First-principles data

[DFT-HSE06] Al1 Na1 S2 (space group R-3m): formation energy = -1.1 eV per atom
[DFT-PBEsol] CaV2O4 (space group Fd-3m): computed band gap = 0.0 eV; vs expt.: CaV2O4 (calcium ferrite type, Pnma): optical gap 0.07 eV (polycrystal, optical conductivity)
[AM05] MgLi2SiTe4 (space group I-42m): electron effective mass = 0.36 electron masses
[DFT-r2SCAN] Al1 Cu1 Ni3 Ti1 (space group Amm2): density = 7.279 g/cm³, mean distance to the nearest neighbour = 2.467 Å, lattice constant a = 4.226 Å, lattice constant b = 4.201 Å, lattice constant c = 8.081 Å, mean distance from the Ni site to its 14 nearest neighbours = 2.664 Å
[DFT-r2SCAN] Mo1 W6 (space group C2/m): shortest distance from W to its first shell of neighbours = 2.742 Å, longest distance from W to its first shell of neighbours = 2.750 Å
[PBEsol0] CI3F (space group Pnma): computed band gap = 3.5 eV
[DFT-r2SCAN] Ga1 Ge1 In2 Zn2 (space group P-1), P-1 ordering, 33% unlike pairs: formation energy = 0.1 eV per atom
[DFT-r2SCAN] Au3 Ta2 (space group I4/mmm), under uniaxial strain of +2% in the [100] direction: density of states within about 0.2 eV of the Fermi level = 0.580 states/eV per atom, uniaxial stress, positive in tension = 4.081 GPa
[WC] Mn1 Pd1 Y1 (space group Pmma) (remark: not the ground state; doubtful: it includes the strain energy of another functional's geometry): formation energy = -0.2 eV per atom
[PET-MAD-S 1.6 (machine-learned potential)] Ba7Sb3N2 (space group I4/mmm): lowest optical phonon at the zone centre (negative if imaginary) = -115.8 cm⁻¹
[TM] BaLuP2O8 (space group P-3m1), at 8 GPa: computed band gap = 0.0 eV
[DFT-r2SCAN] Ba1 Bi2 Hf1 O6 (space group R3): density = 8.487 g/cm³, mean distance to the nearest neighbour = 2.191 Å, lattice constant a = 6.069 Å, lattice constant c = 15.27 Å, mean distance from the Ba site to its 6 nearest neighbours = 2.696 Å
[DFT-r2SCAN] Co9 Hf2 Ta1 (space group R-3m), +2.25% equibiaxial strain in (0001): volume = 13 Å³ per atom
[DFT-HSE06] Co3 Sc4 (space group R-3m): bulk modulus = 102 GPa
[r2SCAN+rVV10] Mo2 S8 Sn1 Zr1 (space group P2/m), 4 GPa: lattice constant a = 5.925 Å, lattice constant b = 3.427 Å, lattice constant c = 11.12 Å, density = 4.841 g/cm³, mean distance to the nearest neighbour = 2.472 Å, mean distance from the S site to its 3 nearest neighbours = 2.479 Å
[r2SCAN+rVV10] HgCl2 (space group R-3m): computed band gap = 2.3 eV; vs expt.: HgCl2 (Pnma): optical gap 4.45 eV (300 K, optical absorption edge)
[LDA (VWN)] Co1 Rh1 Ru1 (space group Pmm2): magnetic moment = 0.5 μB per atom
[optB88-vdW] K1 Rb1 Te1 Zn1 (space group F-43m): hole mass (harmonic mean over directions) = 0.577 m_e, shear modulus (Hill average) = 8.40 GPa, Young's modulus (Hill average) = 21.34 GPa, elastic constant C11 = 24.63 GPa, elastic constant C12 = 10.80 GPa
[DFT-HSE06] Nb4W2PtCu (space group R-3m): density of states within about 0.2 eV of the Fermi level = 0.814 states/eV per atom
[B1WC] Ge4 Se1 Te3 (space group Cm): computed band gap = 0.8 eV
[DFT-PBEsol] MoWGe4 (space group Cmmm): volume = 15 Å³ per atom
[MACE-MPA-0 (machine-learned potential)] Mn1 N2 O8 Sr2 (space group C2/m) (remark: without LO-TO splitting): highest zone-center phonon = 914 cm⁻¹
[rev-vdW-DF2] Br1 La1 O1 (space group P4/nmm): volume = 21 Å³ per atom; vs expt.: volume 21.07 Å³/atom (diffraction)
[OFR2] Hf3B2 (space group P4/mbm): density of states within about 0.2 eV of the Fermi level = 0.941 states/eV per atom
[r2SCAN+rVV10] Br2 Cr1 (space group C2/m): volume = 26 Å³ per atom
[DFT-r2SCAN] Mo5 Nb1 Ti1 (space group Fmm2), under uniaxial strain of -1% in the [010] direction: density of states within about 0.2 eV of the Fermi level = 0.804 states/eV per atom, energy relative to the unstrained cell = 1.224 meV/atom, uniaxial stress, positive in tension = -2.381 GPa
[vdW-DF-cx] CuMoFe2Pt4 (space group P4/mmm), +0.75% biaxial strain in the (001) plane: density of states within about 0.2 eV of the Fermi level = 0.671 states/eV per atom, spin polarisation near the Fermi level = -15.72 %, largest spin moment on one atom = 2.878 μB
[PBE0] Br1 F2 Na1 (space group R-3m), 15 GPa: computed band gap = 2.9 eV
[SCAN] La1 Rb1 Se2 (space group R-3m): hole mass (harmonic mean over directions) = 0.666 m_e
[TASK] Mg1 Rb2 S4 Zn2 (space group C2/m) (remark: doubtful): electron effective mass = 0.53 electron masses
[SCAN+rVV10] Co1 Ge1 Ir1 Sc1 (space group F-43m), 20 GPa: density of states within about 0.2 eV of the Fermi level = 0.255 states/eV per atom, mean Fermi velocity = 5.480 10⁵ m/s, spin polarisation near the Fermi level = 88.46 %, largest spin moment on one atom = 1.258 μB
[TPSSh] Hg3 S1 Te3 Zn1 (space group R3m): volume = 31 Å³ per atom